Within PBE+D3(BJ), AgSbF2Br2 (P4mm) (-0.5% biaxial strain in the (001) plane) is found to have a cell volume per atom of 21.2 A^3/atom. trigonal Sr$_{3}$GeTe (P3m1) was studied in PBEsol, where its cell volume per atom equals 35.3 A^3/atom. Within PBE, GaAlN2O8 (C2) is found to have a cell volume per atom of 11.1 A^3/atom. Sn3S2Se4 (C2/m) (+1.5% biaxial strain in the (100) plane) was studied in optB88-vdW, where its cell volume per atom equals 26.9 A^3/atom. HfTi3O8 (Cmmm) was studied in GFN1-xTB (tight binding), where its cell volume per atom equals 9.7 A^3/atom. Within PBE+D3(BJ), rhombohedral Sb$_{2}$Te$_{3}$ (R$\bar{3}$m) (uniaxially strained by +4.5% along [11$\bar{2}$0]) is found to have a cell volume per atom of 31.9 A^3/atom. Experimentally, unstrained Sb2Te3 (R-3m) has a volume of 31.24 Å³/atom (diffraction). Within rVV10, monoclinic ReMoO$_{6}$ (P2$_{1}$/m) is found to have a cell volume per atom of 12.6 A^3/atom. hexagonal HfZrN$_{2}$ (P$\bar{6}$m2) (uniaxially strained by +1% along [1$\bar{1}$00]) was studied in optB86b-vdW, where its cell volume per atom equals 11.8 A^3/atom. rhombohedral TaNbV$_{3}$Mn (R3m) (biaxially strained by +1% in the (0001) plane) was studied in PET-MAD-S 1.6 (machine-learned potential), where its cell volume per atom equals 14.7 A^3/atom. hexagonal Ag$_{3}$I$_{2}$Br (P$\bar{6}$m2) was studied in PET-OMAD-S (machine-learned potential), where its cell volume per atom equals 26.1 A^3/atom. Bi2TiFeO6 (Amm2) was studied in r²SCAN, where its cell volume per atom equals 14.3 A^3/atom. Within PBEsol, MnTiO3 (R3c) (-2.25% biaxial strain in the (0001) plane) is found to have a cell volume per atom of 10.2 A^3/atom. Measurements on unstrained MnTiO3 (R-3) find a volume of 10.89 Å³/atom (diffraction). trigonal Si$_{2}$GeSn (P3m1) (uniaxially strained by -1.6% along [11$\bar{2}$0]) was studied in PBE, where its cell volume per atom equals 24.7 A^3/atom. zinc-blende CuCl was studied in GFN1-xTB (tight binding), where its cell volume per atom equals 20.9 A^3/atom. In experiments on it, the volume is 19.90 Å³/atom (diffraction). Within BLYP, cubic perovskite RbCdF$_{3}$ is found to have a cell volume per atom of 18.8 A^3/atom. Within PET-OMAD-S (machine-learned potential), orthorhombic HfSnO$_{4}$ (Cmmm) is found to have a cell volume per atom of 12.3 A^3/atom. Within PBEsol, cubic AuSn$_{2}$ (Fm$\bar{3}$m) is found to have a cell volume per atom of 25.2 A^3/atom. In the lab, AuSn2 (Pbca) shows a volume of 23.88 Å³/atom (diffraction). rhombohedral CdZnTe$_{2}$ (R3m) (biaxially strained by -0.75% in the (0001) plane) was studied in MACE-MPA-0 (machine-learned potential), where its cell volume per atom equals 32.9 A^3/atom. half-Heusler MnPdSb (alternating spin-up and spin-down (111) planes) was studied in PBE, where its cell volume per atom equals 20.2 A^3/atom. Experiment gives MnPdSb (F-43m) a volume of 20.16 Å³/atom (diffraction). zinc-blende SiGe was studied in rSCAN, where its cell volume per atom equals 21.4 A^3/atom. Within PBEsol, rhombohedral InGaAsSb (R3m) is found to have a cell volume per atom of 28.4 A^3/atom. Within TPSS, SnGe2O6 (C2) is found to have a cell volume per atom of 15.8 A^3/atom. beta1-NiZn was studied in SevenNet-l3i5 (machine-learned potential), where its cell volume per atom equals 12.1 A^3/atom. Measurements on it find a volume of 12.19 Å³/atom (diffraction). Within PBEsol, monoclinic MnCdCu$_{4}$Si$_{2}$Se$_{8}$ (Pm) is found to have a cell volume per atom of 21.5 A^3/atom.